{"compound": "MgGeO3", "space_group": "C2/m, No. 12", "system": "+1.5% axial strain along [100] at fixed cross-section", "method": "PET-MAD-S 1.6 (machine-learned potential)", "energy difference ΔE with respect to the unstrained lattice [meV/atom]": 1.321, "applied uniaxial stress (σ > 0 for tension) [GPa]": 2.514}
{"compound": "LaYAl2O6", "space_group": "R32, No. 155", "system": "+3.6% axial strain along [11-20] at fixed cross-section", "method": "LDA", "remark": "doubtful: the cells may differ in a second way, such as a distortion that only some of them made, so their differences needn't come from the stated change", "computed band gap Eg [eV]": 4.16}
{"compound": "CuCr2S4", "space_group": "Fd-3m", "system": "started as I41/amd", "experimental value": "saturation moment per atom = 0.657 μB (spinel, 4.5 K)", "method": "PBE", "total magnetic moment per atom [Bohr magnetons per atom]": 0.72}
{"compound": "LiSn2C4", "space_group": "Amm2, No. 38", "method": "rev-vdW-DF2", "unit-cell parameter a [angstrom]": 3.310, "cell parameter along the b axis [angstrom]": 5.220, "c-axis length [angstrom]": 12.10, "theoretical density [g/cm³]": 4.645, "average distance from each atom to its closest neighbor [angstrom]": 1.794}
{"compound": "SiO2", "space_group": "P6_222, No. 180", "system": "-2.4% (10-10) biaxial strain", "method": "rigid-ion Morse (force field)", "energy difference ΔE with respect to the unstrained lattice [meV/atom]": 10.86, "average in-plane stress (tensile positive) [GPa]": -5.290}
{"compound": "rutile TiO2", "space_group": "P42/mnm", "experimental value": "a = 4.594, c = 2.959 Å (rutile), density = 4.24 g/cm³ (rutile, specific gravity)", "method": "PBE", "unit-cell parameter a [angstrom]": 4.648, "c-axis length [angstrom]": 2.970, "theoretical density [g/cm³]": 4.135, "average distance from each atom to its closest neighbor [angstrom]": 1.962}
{"compound": "RhPtAl2", "space_group": "P4/mmm, No. 123", "method": "PBEsol", "remark": "without LO-TO splitting", "highest Γ-point phonon frequency [cm^-1]": 391}
{"compound": "Sn2GeSiO8", "space_group": "Pm, No. 6", "system": "+1.5% (001) biaxial strain", "method": "PBEsol", "largest O–ligand distance in the first coordination shell [angstrom]": 2.285, "strain perpendicular to the (001) plane [%]": -1.730}
{"compound": "Ba3SrCo4O12", "space_group": "Pm, No. 6", "system": "spin-unpolarized", "method": "HSE06", "computed band gap Eg [eV]": 0.00}
{"compound": "MnSO4", "space_group": "Cmcm", "system": "spins ferromagnetic", "experimental value": "MnSO4 (Cmcm): ordered moment = 4.8 μB (for Mn, at 4.2 K, by neutron diffraction, on a polycrystal)", "method": "r2SCAN", "largest local spin magnetic moment μ_spin [μ_B]": 4.599}
{"compound": "AgNbO3", "space_group": "R3c, No. 161", "method": "LDA+U", "direction-averaged hole mass mh (harmonic mean) [m₀]": 1.682}
{"compound": "MgZnGe2O6", "space_group": "R3, No. 146", "system": "(0001) biaxial strain, ε∥ = +4.5%, ε⊥ = 0", "method": "PBEsol", "computed band gap Eg [eV]": 2.09}
{"compound": "InGaO3", "space_group": "R-3", "system": "+1.2% biaxial strain in the (0001) plane", "method": "PBEsol", "strain perpendicular to the (0001) plane [%]": -1.038}
{"compound": "face-centered cubic Au", "system": "(001) biaxial strain, ε∥ = +4.5%, ε⊥ = 0", "method": "PBE", "average DOS within approximately ±0.2 eV of the Fermi level [states/eV per atom]": 0.308, "Fermi velocity averaged over the Fermi surface [10⁵ m/s]": 13.00, "energy difference ΔE with respect to the unstrained lattice [meV/atom]": 52.90, "average in-plane stress (tensile positive) [GPa]": 9.194}
{"compound": "InGaAlP3", "space_group": "P3m1, No. 156", "method": "PBEsol", "computed minimum direct band gap [eV]": 1.058}
{"compound": "Li2Ca4ZnCd", "space_group": "R-3m, No. 166", "method": "PET-MAD-S 1.6 (machine-learned potential)", "G_VRH [GPa]": 16.09, "polycrystalline Young's modulus (Hill) [GPa]": 39.94, "elastic modulus C11 [GPa]": 49.88, "elastic modulus C12 [GPa]": 15.15, "elastic modulus C13 [GPa]": 12.20, "elastic modulus C33 [GPa]": 52.75}
{"compound": "OsSb2", "space_group": "Pnnm", "method": "r2SCAN", "softest optical mode frequency at q = 0 (negative if unstable) [cm^-1]": 98.77}
{"compound": "Ni2Ge", "space_group": "Pnma, No. 62", "system": "-2.25% (001) biaxial strain", "method": "PET-MAD-S 1.6 (machine-learned potential)", "cell volume per atom [Å³ per atom]": 11.3}
{"compound": "ScGa4Al3N8", "space_group": "Pm, No. 6", "system": "-1% [100] uniaxial strain", "method": "PBEsol", "CBM effective mass [m₀]": 0.25}
{"compound": "Ge2Al2S5", "system": "2D form", "method": "PBE", "unit-cell parameter a [angstrom]": 3.632, "average distance from each atom to its closest neighbor [angstrom]": 2.524, "distance between the outermost atomic planes [angstrom]": 12.02}
{"compound": "BaSrTi2O6", "space_group": "Fm-3m", "method": "PBEsol", "Poisson's ratio from the Hill-averaged bulk and shear moduli": 0.236, "vL (polycrystal) [km/s]": 7.721, "transverse elastic wave velocity in the polycrystal [km/s]": 4.540, "elastic-constant Debye temperature TD [K]": 651.0}
{"compound": "Sr2InSbO6", "space_group": "P4/mmm", "method": "PBEsol", "cell volume per atom [Å³ per atom]": 13.7}
{"compound": "CaAl2HfO6", "space_group": "Imm2, No. 44", "system": "P = 4 GPa", "method": "PBE", "direction-averaged hole mass mh (harmonic mean) [m₀]": 1.176}
{"compound": "Sn2MgO3", "space_group": "P4/nmm, No. 129", "system": "-1.5% (001) biaxial strain", "method": "LDA", "computed minimum direct band gap [eV]": 1.171}
{"compound": "NaCl-type LaTe", "method": "PET-MAD-S 1.6 (machine-learned potential)", "remark": "without LO-TO splitting", "highest Γ-point phonon frequency [cm^-1]": 144}
{"compound": "ordered Hf0.5Zr0.5N", "space_group": "P-6m2, No. 187", "method": "PBEsol", "cell volume per atom [Å³ per atom]": 11.6}
{"compound": "Ag3SBr", "space_group": "R3, No. 146", "method": "r2SCAN", "remark": "doubtful", "average distance from the Br site to its 6 nearest neighbors [angstrom]": 3.044}
{"compound": "B2NP", "space_group": "Pmm2, No. 25", "method": "mBJ", "direction-averaged hole mass mh (harmonic mean) [m₀]": 0.567}
{"compound": "ordered Mg0.4Cd0.6Te", "space_group": "R3m, No. 160", "system": "+1% [0001] uniaxial strain", "method": "r2SCAN", "direction-averaged hole mass mh (harmonic mean) [m₀]": 0.320, "energy difference ΔE with respect to the unstrained lattice [meV/atom]": 0.464, "applied uniaxial stress (σ > 0 for tension) [GPa]": 0.498}
{"compound": "K2TlInO2Se2", "space_group": "Pmm2, No. 25", "system": "applied [100]–[001] shear of +2.4%", "method": "PBEsol", "average DOS within approximately ±0.4 eV of the Fermi level [states/eV per atom]": 0.203, "energy difference ΔE with respect to the unstrained lattice [meV/atom]": -0.064, "shearing stress (τ) [GPa]": -0.002}
{"compound": "MoRe", "space_group": "Pm-3m, No. 221", "method": "PW91", "average DOS within approximately ±0.2 eV of the Fermi level [states/eV per atom]": 0.986, "Fermi velocity averaged over the Fermi surface [10⁵ m/s]": 6.074}
{"compound": "CdZnCl2Br2", "space_group": "Cm, No. 8", "method": "r2SCAN+D3(BJ)", "unit-cell parameter a [angstrom]": 12.38, "cell parameter along the b axis [angstrom]": 3.773, "c-axis length [angstrom]": 6.559, "theoretical density [g/cm³]": 4.530, "average distance from each atom to its closest neighbor [angstrom]": 2.552, "angle between the a and c axes of the conventional cell [degrees]": 102.3}